A15 Mo3Os (Pm-3n): calculated and measured properties

### Lattice constant a
| source | value | notes |
|---|---|---|
| DFT-r2SCAN | 4.974 Å | calculated |
| DFT-PBEsol | 4.942 Å | calculated |
| DFT-PBE | 4.985 Å | calculated |
| measured | 4.969 Å | A15 |
| measured | 4.969 Å | diffraction |

### Volume
| source | value | notes |
|---|---|---|
| r2SCAN+rVV10 | 15.23 Å³/atom | calculated |
| OFR2 | 15.16 Å³/atom | calculated |
| optB86b-vdW | 15.35 Å³/atom | calculated |
| WC | 15.15 Å³/atom | calculated |
| PET-OMAD-S (machine-learned potential) | 15.09 Å³/atom | calculated |
| PET-OMat-S (machine-learned potential) | 15.5 Å³/atom | calculated |
| DFT-PBEsol | 15.09 Å³/atom | calculated |
| DFT-r2SCAN | 15.34 Å³/atom | calculated |
| DFT-PBE | 15.49 Å³/atom | calculated |
| measured | 15.33 Å³/atom | diffraction |